compound, symmetry, system, observed, method, remark, result
WNbS3Se, "P3m1, #156", "neutral vacant S site (site 3 of 3), calculated in a cell of 24 atoms", -, GFN1-xTB (tight binding), -, density of states within about 0.4 eV of the Fermi level 0.532 states/eV per atom
aluminum nitride(110), "F-43m, #216", film thickness 4.7 Å, "AlN (phase not stated): electron affinity = 1.9 eV (clean surface, approximate)", PBE0@PBE, -, electron affinity 3.0 eV
ε-titanium hydride(101), "I4/mmm, #139", film thickness 12.7 Å, -, DFT (LDA), -, work function 4.5 eV
aluminium sulfide, "R-3c, #167", -, Al2S3 (P61): band gap = 4.1 eV, DFT-HSE06, -, calculated smallest direct gap 3.723 eV
CrMo2N3, "P-6m2, #187", -, -, DFT-r2SCAN, -, density of states within about 0.4 eV of the Fermi level 0.653 states/eV per atom
TaW2MoS8, P3m1, "neutral S-on-W antisite (site 2 of 2), 36-atom cell, from the pure elements", -, optB88-vdW, doubtful: it includes the strain energy of another functional's geometry, formation energy 5.7 eV
NaHgAs, P4/nmm, -, -, DFT-PBEsol, -, density of states within about 0.4 eV of the Fermi level 0.168 states/eV per atom
Sn5Ba(11-20), "P6/mmm, #191", film thickness 8.0 Å, -, DFT-PBEsol, -, surface energy 0.6 J/m²
gallium(III) telluride, "Cc, #9", -, -, DFT-PBE, -, volume 33 Å³ per atom
Au6Cs4S5, "P31m, #157", -, "a = 10.243, c = 5.29 Å (diffraction)", DFT-PBEsol, -, lattice constant a 10.24 Å; lattice constant c 5.327 Å
beta-mercury sulfide(110), -, film thickness 4.2 Å, HgS (phase not stated): ionisation energy = 5.9 eV (photoelectric threshold), r2SCAN+rVV10, -, ionization energy 5.8 eV
tin nitride, "P31c, #159", "N-site S (site 4 of 4), 1-in-16 replacement", -, DFT-r2SCAN, -, lattice constant a 9.219 Å; lattice constant c 6.657 Å; mean distance from the doped site to its 3 nearest neighbours 2.502 Å; change in volume per atom 3.301 %
hawleyite (cadmium sulphide), -, "(110)-oriented surface, film thickness 16.7 Å", CdS (P63mc): electron affinity = 4.5 eV, DFT-PBE, -, electron affinity 4.6 eV
ordered SnS1.5Se0.5, "R-3m, #166", -, -, DFT-PBE, -, formation energy -0.3 eV per atom
AlBNP, "P3m1, #156", "Al-site Ge, 1-in-9 replacement", -, PBE+D3(BJ), -, lattice constant a 3.161 Å; lattice constant c 6.381 Å; mean distance from the doped site to its 3 nearest neighbours 1.812 Å; change in volume per atom -1.339 %
BN, P-6m2, "sheet, 2 layers", "BN (cubic, F-43m): electron affinity = -0.3 eV", DFT (LDA), doubtful, electron affinity 1.9 eV